Task: estimate the SCAN result for orthorhombic Ru₄NbTa₃ in Imm2, orthorhombic (remark: doubtful: it includes the strain energy of another functional's geometry).
Answer: heat of formation -0.35 eV atom⁻¹

Task: estimate the DFT (PBEsol) result for triclinic InLi₂RbBr₄Cl₂ in P-1, triclinic (remark: doubtful).
Answer: directionally averaged hole effective mass (harmonic mean) 1.714 m0

Task: estimate the r2SCAN meta-GGA result for rhombohedral BiCa₂I in R-3m, rhombohedral.
Answer: compression modulus 26 GPa

Task: estimate the HSE06 hybrid DFT result for monoclinic Al₆AgCuW₄ in C2/m, monoclinic.
Answer: ΘD (elastic) 334.9 K

Q: What does r2SCAN meta-GGA give for trigonal CdPb₂Se₂Te in P-3m1, trigonal?
A: The a-axis lattice constant is 4.331 Å, the lattice constant c is 10.64 Å, the mass per unit volume is 7.804 g/cc and the mean nearest-neighbour (NN) spacing is 3.021 Å.

Q: What does SevenNet-l3i5 (machine-learned potential) give for cubic In₂Pt in Fm-3m, cubic (+1.5% shear strain between [110] and [001])?
A: The lowest Γ-point phonon frequency excluding acoustic modes (imaginary reported as negative) is 111.9 cm-1.

Task: estimate the DFT (PBEsol) result for rhombohedral SnGe₄Se₄Te in R3m, rhombohedral.
Answer: calculated direct band gap 0.276 eV

Q: What does r2SCAN meta-GGA give for Mg2LaScMn4Al2 in C222 (remark: doubtful: it includes the strain energy of another functional's geometry)?
A: The MgLaMn₂Al–MgScMn₂Al mixing energy (I-4m2 endmembers as reference) is 3.381 meV per atom.

Task: estimate the r2SCAN meta-GGA result for tetragonal B₂NAs in P-4m2, tetragonal (+1.6% uniaxial strain along [001]).
Answer: elastic strain energy 3.103 meV per atom and σ_uniaxial (tensile > 0) 6.723 GPa

Q: What does HSE12 give for InAl4N3As2 in R3m (on the lattice of InGa4N3As2)?
A: The mean density of states in a window of roughly ±0.2 eV centred on EF is 0.054 states/eV per atom.

Task: estimate the HSE06 hybrid DFT result for NbVC in Cmmm.
Answer: calculated E_gap 0.00 eV

Task: estimate the r2SCAN+D3(BJ)-ATM+SOC result for trigonal AlIn₅P₄Sb₂ in P3m1, trigonal (+0.75% uniaxial strain along [1-100]).
Answer: elastic strain energy 0.386 meV per atom and σ_uniaxial (tensile > 0) 0.595 GPa

Task: estimate the DFT (PBEsol) result for trigonal Al₃BN₂Sb₂ in P3m1, trigonal.
Answer: mean density of states in a window of roughly ±0.2 eV centred on EF 0.191 states/eV per atom

Q: What does AM05 give for tetragonal InBSb₂ in P-4m2, tetragonal (-1% uniaxial strain along [100])?
A: The mean density of states in a window of roughly ±0.2 eV centred on EF is 0.129 states/eV per atom.

Task: estimate the r2SCAN meta-GGA result for Al4Sb3As in P-43m.
Answer: heat of formation -0.34 eV atom⁻¹

Task: estimate the DFT (PBEsol) result for orthorhombic MgCaGe₃ in Pmn2₁, orthorhombic.
Answer: heat of formation -0.21 eV atom⁻¹

Experiment gives NaTe (phase not stated) a formation enthalpy of -173.3 kJ/mol.
Task: estimate the DFT (PBEsol) result for hexagonal NaTe in P6₃/mmc, hexagonal.
Answer: heat of formation -0.67 eV atom⁻¹

Task: estimate the r2SCAN meta-GGA result for monoclinic La₆AsP₃Se₂ in C2, monoclinic (+2.4% biaxial strain in the (100) plane, other dimensions held).
Answer: lowest Γ-point phonon frequency excluding acoustic modes (imaginary reported as negative) 86.33 cm-1

Task: estimate the PET-OMat-S (machine-learned potential) result for monoclinic NiCuGe₃O₈ in Cm, monoclinic (-2.25% biaxial strain in the (100) plane, other dimensions held).
Answer: lowest Γ-point phonon frequency excluding acoustic modes (imaginary reported as negative) 148.9 cm-1

Q: What does revPBE0 give for SnGeTiO6 in P312?
A: The compression modulus is 223 GPa.

Task: estimate the PET-MAD-S 1.6 (machine-learned potential) result for tetragonal K₄RbCsTe₂H₂ in I4/mmm, tetragonal.
Answer: compression modulus 16 GPa

Task: estimate the PET-MAD-S 1.6 (machine-learned potential) result for rhombohedral CdHgSSe in R3m, rhombohedral.
Answer: elastic stiffness constant C44 12.30 GPa, Poisson's ratio νH in the Hill approximation 0.371, polycrystalline longitudinal sound velocity 3.306 km/s, transverse elastic wave velocity in the polycrystal 1.497 km/s and ΘD (elastic) 166.5 K

Task: estimate the DFT (PBEsol) result for hexagonal AgNi₆Sb in P-6m2, hexagonal.
Answer: volume 12.2 A^3/atom

Q: What does r2SCAN meta-GGA give for tetragonal NiRh₂Hf in P4/mmm, tetragonal?
A: The volume is 14.3 A^3/atom.

Q: What does DFT (PBEsol) give for rhombohedral La₄Ba₃S₉ in R3, rhombohedral?
A: The calculated E_gap is 2.30 eV.

As measured, unstrained CaGeO3 (Pnma) has a volume of 10.32 Å³/atom (diffraction).
Q: What does rigid-ion Morse (force field) give for CaGeO3 perovskite in Pnma (+0.5% uniaxial strain along [001])?
A: The volume is 10.5 A^3/atom.

Q: What does HSE06 hybrid DFT give for rhombohedral GaIn₄N₅ in R-3m, rhombohedral?
A: The electron effective mass m* is 0.12 m0.

Task: estimate the r2SCAN meta-GGA result for trigonal AlGa₂As₃ in P3m1, trigonal (+1.2% biaxial strain in the (0001) plane).
Answer: calculated E_gap 0.96 eV

Q: What does MS-B86bl give for CaAl3 in Fm-3m (remark: doubtful)?
A: The mean density of states in a window of roughly ±0.2 eV centred on EF is 0.596 states/eV per atom and the mean carrier speed at the Fermi energy is 8.036 10⁵ m/s.

Q: What does DFT-LDA give for ScNi2Si2 in I4/mmm?
A: The mean density of states in a window of roughly ±0.2 eV centred on EF is 0.691 states/eV per atom.

Q: What does HSE06 hybrid DFT give for HfNH in F-43m (remark: without LO-TO splitting)?
A: The highest optical phonon frequency at Γ is 1214 cm-1.

Q: What does r2SCAN meta-GGA give for rhombohedral NbAg₃SeTe₃ in R3m, rhombohedral?
A: The electron effective mass m* is 0.34 m0.